DFT results

| crystal | symmetry | system | functional | remark | result | experiment |
|---|---|---|---|---|---|---|
| Co2TaTi | Pmmm | Pmmm order | SevenNet-0 (machine-learned potential) | - | heat of formation -0.27 eV/atom | - |
| Pt2PbSn | Fdd2 | - | SOGGA | - | DOS near E_F (about ±0.4 eV) 0.412 states/eV per atom | - |
| SSe3TiZr | Pm | - | r²SCAN+rVV10 | doubtful: the gap is so narrow that the bands may be crossed or inverted | calculated minimum direct band gap 0.343 eV | - |
| AlRu9 | P-6m2 | - | PBEsol+DMFT | - | calculated band gap 0.00 eV | - |
| AlF6NiTl | P312 | +3.6% biaxial strain in the (0001) plane | r2SCAN | - | average electron effective mass 5.58 m₀ | - |
| chalcopyrite CuInTe2 | - | - | r2SCAN | - | atomic volume 30.3 Å^3/atom | volume 29.33 Å³/atom (diffraction) |
| MnFeSi2 | P21 | - | PBEsol | - | atomic volume 10.9 Å^3/atom | - |
| NaCl-type InP | - | +2.4% uniaxial strain along [110], other dimensions held | GAM | - | DOS near E_F (about ±0.2 eV) 0.600 states/eV per atom; average Fermi velocity 5.875 10⁵ m/s; strain energy 4.226 meV per atom; σ_uniaxial (tensile > 0) 2.365 GPa | - |